Formula, Space group, Case, Method, Theoretical band gap [eV], measured
wurtzite-derived Zn2SbN3, Cmc21, start: HSE06, G0W0@HSE06 with spin-orbit coupling, 1.8, "Zn2SbN3 (alloy, P63mc): band gap 1.55 eV (film, 4.25 K, near-band-edge photoluminescence)"
orthorhombic WCaSr2O6, "Pmmn, No. 59", -, r2SCANh, 4.2, "WCaSr2O6 (double perovskite, P21/c): band gap 3.51 eV (powder, optical gap quoted from earlier work)"
Rb3MgH5, I4/mcm, -, DD-r2SCANH with spin-orbit coupling, 5.8, -
orthorhombic Zn3K2SiAs4, "C222, No. 21", -, r2SCAN meta-GGA, 0.6, -
triclinic SrV2P2O8F2, "P1, No. 1", -, r2SCAN+U, 1.4, -
tetragonal Pd5MgTe, "P4/mmm, No. 123", -, DFT (PBEsol), 0.0, -
forsterite (magnesium orthosilicate), -, -, DD-RSH-CAM, 9.2, band gap 7.8 eV (forsterite)
Sr5Si2N6, C2/c, -, DD-r2SCANH with spin-orbit coupling, 3.1, -
monoclinic In2ZnSeS3, "P2/m, No. 10", -, HSE06 hybrid DFT, 2.1, -
monoclinic C8N2F4, "C2, No. 5", -, HSE06 hybrid DFT, 3.8, -
tetragonal Ga2Cu2La, "I4/mmm, No. 139", -, r2SCAN meta-GGA, 0.0, -
orthorhombic LiGe2N3, "Cmc21, No. 36", -, G0W0 with spin-orbit coupling, 4.8, "band gap 3.9 eV (powder, diffuse reflectance)"
ZnCo2O4, Fd-3m, -, HSE06 hybrid DFT, 4.0, "ZnCo2O4 (Fd-3m): optical gap 2.26 eV (film, optical transmission)"
rhombohedral Rb2HgTe2O6, "R-3m, No. 166", -, HSE06 hybrid DFT, 3.7, -
monoclinic In5RbS8, "C2/m, No. 12", -, HSE06 hybrid DFT, 2.4, -
trigonal Pd2BiTe3, "P3m1, No. 156", -, r2SCAN+rVV10, 0.0, -